Calculated properties

According to r²SCAN, HfZrW4 (F-43m) has a cell volume per atom of 18 Å^3/atom.
According to r²SCAN+rVV10, Ga4GeSb2Te (I-42m) has a cell volume per atom of 27 Å^3/atom.
According to r²SCAN, SnTe2 (I-42d) has a cell volume per atom of 40 Å^3/atom.
At the r²SCAN level, Ti3Ge (I-4) shows a cell volume per atom of 17 Å^3/atom.
At the r²SCAN level, Sr2Zn3O5 (Immm) shows a cell volume per atom of 13 Å^3/atom.
According to r²SCAN+U, Fe2WO6 (Pbcn) has a cell volume per atom of 11 Å^3/atom. Experimentally, it has a volume of 10.59 Å³/atom (diffraction).
According to r²SCAN, BaSn3 (P63/mmc) has a cell volume per atom of 32 Å^3/atom. Experiment gives BaSn3 (P63/mmc) a volume of 30.93 Å³/atom (120 K, diffraction).
According to r²SCANh, GaO (Imm2) has a cell volume per atom of 15 Å^3/atom.
At the r²SCAN+rVV10 level, Ca2CdSeS2 (Cmcm) shows a cell volume per atom of 27 Å^3/atom.
At the r²SCAN level, antiperovskite Ti3AlN shows a cell volume per atom of 14 Å^3/atom.
At the vdW-DF-cx level, Pt2In3 (P-3m1) shows a cell volume per atom of 20 Å^3/atom.
At the r²SCAN+rVV10 level, Sr2SiSe2S2 (Ama2) shows a cell volume per atom of 26 Å^3/atom.
At the r²SCAN level, Cu2MgSiTeSe3 (Cm) shows a cell volume per atom of 23 Å^3/atom.
At the r²SCAN level, Ti5Nb3 (Pmm2) shows a cell volume per atom of 18 Å^3/atom.
According to r²SCAN, LaMgCu2 (P63/mmc) has a cell volume per atom of 21 Å^3/atom.
According to r²SCAN, MgRuO4 (P2/c) has a cell volume per atom of 11 Å^3/atom.
According to r²SCAN, La3HgO (Imma) has a cell volume per atom of 26 Å^3/atom.
According to r²SCAN, Cu2ZnSnSe2S2 (C2) has a cell volume per atom of 21 Å^3/atom.
At the HSE06 level, LiMnVF6 (P42nm) shows a cell volume per atom of 12 Å^3/atom. In the lab, it shows a volume of 11.72 Å³/atom (293 K, diffraction).
According to r²SCAN, Hf4CN3 (R-3m) has a cell volume per atom of 12 Å^3/atom.
At the HSE06 level, ScInO3 (P63cm) shows a cell volume per atom of 13 Å^3/atom.
At the HSE06 level, LaSnO (P4/nmm) shows a cell volume per atom of 23 Å^3/atom.
According to r²SCAN, ThTc2Al10 (Cmcm) has a cell volume per atom of 17 Å^3/atom.
At the r²SCAN+rVV10 level, Zn5TeSe4 (P3m1) shows a cell volume per atom of 24 Å^3/atom.
According to r²SCAN, CuMg2CoN2 (Pmmm) has a cell volume per atom of 12 Å^3/atom.
According to r²SCAN, CaPd2Ge2 (I4/mmm) has a cell volume per atom of 19 Å^3/atom.
According to r²SCAN, Y6Se2S (P21/c) has a cell volume per atom of 26 Å^3/atom.
According to r²SCAN+rVV10, Dy3Ni6Ga2 (Im-3m) has a cell volume per atom of 15 Å^3/atom.
At the r²SCAN+U level, SrMnO2Br (Cmcm) shows a cell volume per atom of 20 Å^3/atom.
According to r²SCAN+rVV10, BaCdSbF (P4/nmm) has a cell volume per atom of 26 Å^3/atom. Experiment gives BaCdSbF (P4/nmm) a volume of 25.53 Å³/atom (200 K, diffraction).
At the r²SCAN level, Sc3NiSi3 (C2/m) shows a cell volume per atom of 17 Å^3/atom.
According to r²SCAN, Ta2Ni3Ru3 (Pmmm) has a cell volume per atom of 13 Å^3/atom.